Calculated properties

Rb2CrO3 (Cmcm) / r²SCAN+U / calculated minimum vertical gap between the valence and conduction bands 1.55 eV
Bi2PbRb2 (#72) / GGA-PBE / calculated minimum vertical gap between the valence and conduction bands 0.07 eV
ZrSnSe3 (Pnma) / HSE06+D3 / calculated minimum vertical gap between the valence and conduction bands 1.02 eV / crystallographic density Dx 5.88 g/cm³ / signed distance to the hull of all other phases (positive above) 10 meV per atom [experiment: band gap = 1.07 eV (orthorhombic needle-like phase, powder, diffuse reflectance)]
LiCaAlAs2 (P3m1) / HSE / calculated minimum vertical gap between the valence and conduction bands 1.14 eV
BBe4P (#141) / HSE / calculated minimum vertical gap between the valence and conduction bands 0.13 eV
NiPdO3 (R-3) / HSE / calculated minimum vertical gap between the valence and conduction bands 2.74 eV
La2O2(SO4) (I-42m) / HSE / calculated minimum vertical gap between the valence and conduction bands 6.78 eV [experiment: La2O2(SO4) (monoclinic, C2/c): band gap = 5.3 eV]
AgAu2Cs3Sb2 (#12) / HSE / calculated minimum vertical gap between the valence and conduction bands 1.78 eV
CrMoNa2S4 (#156) / r²SCANh / calculated minimum vertical gap between the valence and conduction bands 1.67 eV / crystallographic density Dx 3.64 g/cm³
tetragonal MgO6Sr2W / HSE / calculated minimum vertical gap between the valence and conduction bands 4.51 eV [experiment: band gap = 3.6 eV (powder, diffuse reflectance)]
MoNbO5 (#2) / HSE / calculated minimum vertical gap between the valence and conduction bands 1.61 eV
AgBaP (#194) / HSE / calculated minimum vertical gap between the valence and conduction bands 1.19 eV
ordered BaZrTe0.75Se2.25 (#6) / HSE / calculated minimum vertical gap between the valence and conduction bands 0.39 eV
MnS (#57) / HSE / calculated minimum vertical gap between the valence and conduction bands 2.78 eV
BaHfLi2O8Si2 (#147) / HSE / calculated minimum vertical gap between the valence and conduction bands 6.85 eV / crystallographic density Dx 5.21 g/cm³ / signed distance to the hull of all other phases (positive above) 6 meV per atom
Br6Cs2InRb (#225) / HSE / calculated minimum vertical gap between the valence and conduction bands 3.92 eV